HSE06 gives Zr(TeO3)2 in P21/c a theoretical band gap of 4.99 eV.
HSE06 gives MgAlSi10BO24 in P1 a theoretical band gap of 6.37 eV.
HSE06 gives HfTi2O6 in I41/amd a theoretical band gap of 3.65 eV.
HSE06 gives Sr6Cr2Ge3WO18 in P-3m1 a theoretical band gap of 3.04 eV.
HSE06 predicts that calcium thorium phosphate in Pmmn has a theoretical band gap of 7.27 eV.
r²SCAN gives LiTi2SiO2 in P63/mmc a theoretical band gap of 0.00 eV.
r²SCAN gives BiNb2O6 in Pnma a theoretical band gap of 0.00 eV.
r²SCAN predicts that Ba2IrO5 in Pnma has a theoretical band gap of 0.84 eV.
HSE06 predicts that CaCe2UO8 in I4/mmm has a theoretical band gap of 3.25 eV.
HSE06 predicts that Sr2CoSi2O7 in P-421m has a theoretical band gap of 4.50 eV.
r2SCAN+U predicts that Li2Cu3F8 in P4332 has a theoretical band gap of 2.55 eV.
HSE06 gives RbIrO3 in P63/mmc a theoretical band gap of 1.36 eV.
HSE06 gives Sr4LaAsSe4 in I4/m a theoretical band gap of 1.59 eV.
DD-r2SCANH with spin-orbit coupling predicts that K2ZnSe2 in Ibam has a theoretical band gap of 4.07 eV. In experiments on it, the band gap is 3.4 eV (powder, diffuse reflectance).
DD-r2SCANH with spin-orbit coupling predicts that Al3AsP2 in Cmc21 has a theoretical band gap of 2.81 eV.
r2SCANh gives Na15W4O20 in P-1 a theoretical band gap of 2.13 eV.
HSE06 gives WSeS in P321 a theoretical band gap of 1.63 eV. Experimentally, WSeS (P3m1) has an optical gap of 1.89 eV (film, 1 layer, 4 K, reflectance contrast and photoluminescence).
r²SCAN predicts that Ni13Pd2 in P-1 has a theoretical band gap of 0.00 eV.
r2SCAN+rVV10 predicts that stannic selenide in Fdd2 has a theoretical band gap of 1.83 eV. As measured, SnSe2 (P-3m1) has a band gap of 1.02 eV.
HSE06 gives Li15CuAl16O32 in R-3m a theoretical band gap of 4.98 eV.
HSE06 gives Ba3Cu2ScInO5Te2 in I4mm a theoretical band gap of 0.98 eV.
r2SCANh predicts that Ti4Sn14IrSbO40 in P-1 has a theoretical band gap of 1.94 eV.
HSE06 gives Cs4In3AlSi2P8 in C2 a theoretical band gap of 2.33 eV.
HSE06 gives LuYCl6 in R-3 a theoretical band gap of 6.06 eV.
HSE06 predicts that Na6WN4 in P42/nmc has a theoretical band gap of 2.42 eV.
HSE06 predicts that Sr5Ca3Nb8Si4O28 in P1 has a theoretical band gap of 2.08 eV.
HSE06 predicts that Na2SrTeI2 in Ibam has a theoretical band gap of 3.62 eV.
HSE06 gives Cd2SiS4 in Fd-3m a theoretical band gap of 1.45 eV.
HSE06 gives trisodium orthovanadate in Pnma a theoretical band gap of 5.65 eV.
HSE06+D3 predicts that Tl2CaS4 in R-3m has a theoretical band gap of 0.82 eV.
r²SCAN predicts that Cs2MgAuAs in Cmcm has a theoretical band gap of 0.34 eV.
HSE06 gives diniobium pentoxide in C2/m a theoretical band gap of 0.67 eV. In the lab, Nb2O5 (U3O8 type) shows a band gap of 3.3 eV.